- ZrC [P63/mmc], at 10 GPa: PET-OMat-S (machine-learned potential) average volume per atom 12.6 Å³/atom; vs experiment: ZrC (Fm-3m) at ambient pressure: volume = 12.98 Å³/atom (298 K, diffraction)
- AlSnTe₂ [P4/mmm, no. 123]: LAK average volume per atom 30.6 Å³/atom
- ordered Ba₀.₅Sr₀.₅TiO₃ [Cm, no. 8], -0.5% uniaxial strain along [100]: GGA-PBEsol average volume per atom 12.3 Å³/atom
- ordered HgS₀.₂₅Se₀.₂₅Te₀.₅ [Pm, no. 6], at 1.5 GPa: SevenNet-0 (machine-learned potential) average volume per atom 31.5 Å³/atom
- Zn2PI [R3m], at 1.5 GPa: GGA-PBEsol average volume per atom 24.0 Å³/atom
- LiPbGe [P6₃/mmc, no. 194]: MACE-MPA-0 (machine-learned potential) average volume per atom 23.1 Å³/atom
- MnFe₅Ni₆ [P4/mmm, no. 123], -3% biaxial strain in the (001) plane: MEAM (force field) average volume per atom 11.1 Å³/atom
- MoNbRu2 [P4/mmm]: GGA-PBEsol average volume per atom 14.9 Å³/atom
- Ir₂Cu [I4/mcm, no. 140], +2% biaxial strain in the (001) plane: GGA-PBEsol average volume per atom 13.7 Å³/atom
- ordered Sn₀.₂₅Ge₀.₆₂₅Si₀.₁₂₅ [Fmm2, no. 42]: GGA-PBEsol average volume per atom 25.2 Å³/atom
- silica (SiO₂) [Cc, no. 9]: Tersoff (force field) average volume per atom 15.8 Å³/atom; vs experiment: volume = 14.65 Å³/atom (diffraction)
- SnWSe4 [P2/m]: rev-vdW-DF2 average volume per atom 24.0 Å³/atom
- ordered Cd₀.₅Hg₀.₅S₀.₅Se₀.₅ [R3m, no. 160], +2.4% uniaxial strain along [0001]: LDA average volume per atom 26.4 Å³/atom
- ZrO2 [Pca21], at 7.5 GPa: PET-OMAD-S (machine-learned potential) average volume per atom 10.8 Å³/atom; vs experiment: ZrO2 (Pca21) at ambient pressure: volume = 11.28 Å³/atom (diffraction)
- ordered Ga₀.₈Al₀.₂P [I4̄, no. 82]: PET-MAD-S 1.6+D3(BJ) (machine-learned potential) average volume per atom 20.0 Å³/atom
- ordered Ta₀.₇₅Nb₀.₂₅C [C2/m, no. 12], +2% biaxial strain in the (001) plane: GGA-PBEsol average volume per atom 11.3 Å³/atom